Computed values

r²SCAN gives iron trigallide (FeGa3) in P42/mnm (biaxial ε_∥ = +2.4%, (001) plane) a cell parameter a of 6.334 angstrom, a unit-cell edge length c of 6.328 angstrom, a mass per unit volume of 6.933 g/cm^3, an average nearest-neighbor distance ⟨d_NN⟩ of 2.380 angstrom, a minimum first-shell coordination distance d_min of Fe of 2.378 angstrom and a first-shell Fe bond distance (max.) of 2.816 angstrom. Experimentally, unstrained FeGa3 (P42/mnm) has a = 6.253, c = 6.546 Å (1.5 K, neutron powder diffraction).

PBE+D3(BJ) predicts that PSeS in C2/m has a mass per unit volume of 3.802 g/cm^3, an average nearest-neighbor distance ⟨d_NN⟩ of 2.220 angstrom, a cell parameter a of 14.60 angstrom, a b lattice parameter of 3.619 angstrom, a unit-cell edge length c of 11.16 angstrom and an angle β between the conventional lattice vectors a and c of 122.7 degrees.

r²SCAN gives Mn3TeO6 in R-3 a largest atomic spin magnetic moment of 4.530 Bohr magnetons.

MACE-MPA-0 (machine-learned potential) predicts that TaNO in C2/m (uniaxial strain ε = +0.8% along [001]) has a V/N of 13.9 Å^3/atom. In experiments on unstrained TaNO (C2/m), the volume is 13.51 Å³/atom (diffraction).

LDA gives CdNa2Si in F-43m an arithmetic mean of the Voigt and Reuss shear moduli of 22.77 GPa, an isotropic Young's modulus in the Voigt–Reuss–Hill (VRH) scheme of 58.14 GPa, an elastic stiffness coefficient c11 of 64.35 GPa, an elastic stiffness coefficient c12 of 32.92 GPa, an elastic stiffness coefficient c44 of 29.20 GPa and a ν_VRH of 0.277.

PBEsol gives Ge2Si in I-4m2 (biaxial ε_∥ = -2%, (110) plane) (remark: without LO-TO splitting) an ω_max(Γ) of 412 cm⁻¹.

LDA gives Zn in P6/mmm a V/N of 13.8 Å^3/atom. When Zn (P63/mmc) is measured, the volume is 15.21 Å³/atom (diffraction).

PBEsol gives InGaNSb in R3m (-2.4% uniaxial strain along [0001]) an electronic density of states near the Fermi level (within about 0.2 eV) of 0.202 states/eV per atom and a uniaxial normal stress (compression negative) of -2.691 GPa.

PBE predicts that Al3Pt2 in P-3m1 (at 8 GPa) has a volume change of -4.582 %.

rVV10 gives L10 PdPt (biaxial ε_∥ = -0.5%, (001) plane) a V/N of 15.9 Å^3/atom.

PBEsol predicts that GaInSc4N6 in Pm (remark: doubtful) has a static k value of 56.8.

PBE predicts that RuSi2 in Fm-3m (constrained to the NiSi2 lattice) has a lowest ω_opt(Γ) (< 0 if imaginary) of 338.6 cm⁻¹.

PBE+D3(BJ) gives MoWS4 in Pm (biaxial ε_∥ = +0.5%, (001) plane) a static k value of 12.6.

PET-OMAD-S (machine-learned potential) predicts that strontium (Sr) in Fm-3m has a bulk modulus B of 12 GPa. In the lab, Sr (Fm-3m) shows a bulk modulus of 11.6 GPa (fcc).

PBEsol gives a sheet of Sn2SiTe4Se2 a work function φ of 5.09 eV.

r2SCAN+rVV10 gives Sn2S2SeTe in P3m1 an electronic density of states near the Fermi level (within about 0.2 eV) of 0.214 states/eV per atom.

r²SCAN gives WHfN in Cm a formation energy from the elements of -0.89 eV atom⁻¹.

PBEsol predicts that NbTiGe2Si2 in C2 (uniaxial strain ε = -0.5% along [100]) has an electronic density of states near the Fermi level (within about 0.2 eV) of 0.274 states/eV per atom, an E_strained − E_unstrained of 0.370 meV per atom and a uniaxial normal stress (compression negative) of -1.536 GPa.

HSE06 gives AlGa2BAs4 in P3m1 a theoretical band gap of 0.60 eV.

LAK predicts that RuCuAl4 in Cmmm has an electronic density of states near the Fermi level (within about 0.2 eV) of 0.288 states/eV per atom.

PBE predicts that beta-gallium(III) oxide ((001) biaxial strain, ε_∥ = +3%, ε_⊥ = 0) has an E_strained − E_unstrained of 20.80 meV per atom and a mean biaxial stress (tension positive) of 9.907 GPa.

PBE gives Pb6SSe5 in Cm a theoretical band gap of 1.17 eV.

PBE predicts that Zn4Se3S in Pm-3m has a V/N of 18.7 Å^3/atom.

PBEsol gives Au3InO2 in Pmma an electronic density of states near the Fermi level (within about 0.4 eV) of 0.215 states/eV per atom.